First-principles data

Q: What does AM05 give for Ti4CoSe8 (C2/m, #12)?
A: The electronic density of states near the Fermi level (within about 0.4 eV) is 0.619 states/eV per atom, the spin polarization around the Fermi energy is -25.49 % and the largest local spin magnetic moment μ_spin is 1.456 Bohr magnetons.

Q: What does HSE12 give for AuPd2CuSn2 (P3m1, #156) (+0.5% uniaxial strain along [1-100])?
A: The cell volume per atom is 16.9 Å^3/atom.

Q: What does SevenNet-l3i5 (machine-learned potential) give for CdMnAu2 (Fm-3m)?
A: The formation energy from the elements is -0.10 eV/atom.

Task: estimate the DFT (PBEsol) result for Sr4Hf3O10 (I4/mmm, #139) (at 15 GPa).
Answer: cell volume per atom 13.1 Å^3/atom

Measurements on AuIn2 (Fm-3m) find a volume of 22.91 Å³/atom (diffraction).
Task: estimate the DFT (PBEsol) result for AuIn2 (I4/mcm).
Answer: cell volume per atom 21.7 Å^3/atom

Q: What does mBJ give for Sc2Se2Te (Immm, #71) (+1% biaxial strain in the (001) plane)?
A: The electron effective mass m* is 0.78 mₑ.

Q: What does DFT (PBEsol) give for RuPt3 (Pm-3m, #221)?
A: The cell volume per atom is 14.6 Å^3/atom.

Task: estimate the mBEEF result for GaS (R-3m) (at 1 GPa).
Answer: direction-averaged hole mass mh (harmonic mean) 0.482 mₑ

Experimentally, LaSb (Fm-3m) has a formation enthalpy of -261.1 kJ/mol (300 K, direct-reaction isoperibol calorimetry).
Task: estimate the BEEF-vdW result for rock-salt LaSb (Fm-3m).
Answer: formation energy from the elements -1.26 eV/atom

Q: What does r2SCAN meta-GGA give for W3MoO12 (I4mm) (at 3 GPa)?
A: The cell volume per atom is 13.8 Å^3/atom.

Task: estimate the r2SCAN meta-GGA result for Pb4SnSTe4 (I4/mmm).
Answer: direction-averaged hole mass mh (harmonic mean) 0.116 mₑ

Q: What does DFT-LDA give for RbKHgSb (P-6m2, #187)?
A: The calculated band gap is 0.00 eV.

Task: estimate the DFT (PBEsol) result for MnCo4Te6 (R-3, #148) (-1% biaxial strain in the (0001) plane) (remark: not the ground state).
Answer: electronic density of states near the Fermi level (within about 0.4 eV) 0.819 states/eV per atom, spin polarization around the Fermi energy -10.59 %, largest local spin magnetic moment μ_spin 2.752 Bohr magnetons, strain-induced change in total energy 1.723 meV atom⁻¹ and average of the two in-plane principal stresses (tension taken as positive) -1.505 GPa

Task: estimate the DFT-LDA result for Ta5Sb (P2/m, #10).
Answer: cell volume per atom 17.6 Å^3/atom

Task: estimate the HSE06 hybrid DFT result for Nb3Al2 (P4/mbm, #127) (at 20 GPa).
Answer: calculated band gap 0.00 eV

Task: estimate the r2SCAN meta-GGA result for Mg2Cd2S3Se (R3m, #160).
Answer: direction-averaged hole mass mh (harmonic mean) 0.486 mₑ

Task: estimate the HLE17 result for As2S2Se (R-3m, #166).
Answer: electron effective mass m* 0.21 mₑ

Task: estimate the DFT (PBEsol) result for Mo3PtB4 (Pmmm) (+1.5% uniaxial strain along [100], other dimensions held).
Answer: electronic density of states near the Fermi level (within about 0.2 eV) 0.487 states/eV per atom, strain-induced change in total energy 3.027 meV atom⁻¹ and uniaxial tensile stress (negative in compression) 6.748 GPa

Q: What does HSE06 hybrid DFT give for MoNbCo2Si4 (P-4m2, #115) (remark: doubtful: it includes the strain energy of another functional's geometry)?
A: The formation energy from the elements is -0.09 eV/atom.

Q: What does SevenNet-l3i5 (machine-learned potential) give for Ru8Ge (I4/mmm, #139)?
A: The min. optical phonon freq. at Γ (imag. as negative) is 79.03 cm-1.

Q: What does r2SCAN meta-GGA give for Ni2Cu3 (Immm) (+2% biaxial strain in the (100) plane) (remark: doubtful)?
A: The strain-induced change in total energy is 8.120 meV atom⁻¹ and the average of the two in-plane principal stresses (tension taken as positive) is 5.997 GPa.

Task: estimate the PET-OMat-S (machine-learned potential) result for D023 Pd3In (+0.5% uniaxial strain along [001]).
Answer: cell volume per atom 16.4 Å^3/atom

Q: What does HISS give for CaCd (Pnma, #62)?
A: The incompressibility is 29 GPa.

Q: What does PBEsol+SOC give for Mo3W3Si2 (R32)?
A: The electronic density of states near the Fermi level (within about 0.2 eV) is 0.468 states/eV per atom.

Measurements on unstrained Rb2Pt3S4 (Fmmm) find a volume of 25.59 Å³/atom (diffraction).
Q: What does DFT-LDA give for Rb2Pt3S4 (Fmmm, #69) (-2% biaxial strain in the (001) plane)?
A: The cell volume per atom is 22.8 Å^3/atom.

Q: What does PBE+U give for Mn2Cu3CoO6 (C2/m, #12)?
A: The magnetic moment is 0.83 μ_B/atom.

Q: What does TM give for Ca3Cu2O5 (Immm) (remark: doubtful: it includes the strain energy of another functional's geometry)?
A: The formation energy from the elements is -2.10 eV/atom.

Q: What does r2SCAN meta-GGA give for Sr2CoAl (R3m, #160)?
A: The Debye characteristic temperature from elastic data is 161.8 K.

Task: estimate the DFT (PBEsol) result for Mg5RhZn (P4/mmm, #123) (remark: without LO-TO splitting).
Answer: highest Γ-point phonon frequency 301 cm-1

Task: estimate the MS-B86bl result for C4HN5 (P2_1/c, #14) (+2.4% biaxial strain in the (010) plane, other dimensions held).
Answer: calculated direct gap Eg,dir 4.385 eV

Q: What does vdW-DF3-opt1 give for Hf3Ni4Ge4 (Immm, #71)?
A: The electronic density of states near the Fermi level (within about 0.4 eV) is 0.399 states/eV per atom.

Task: estimate the rSCAN result for Pt2Al (Pnma, #62) (+2.4% biaxial strain in the (010) plane).
Answer: electronic density of states near the Fermi level (within about 0.4 eV) 0.350 states/eV per atom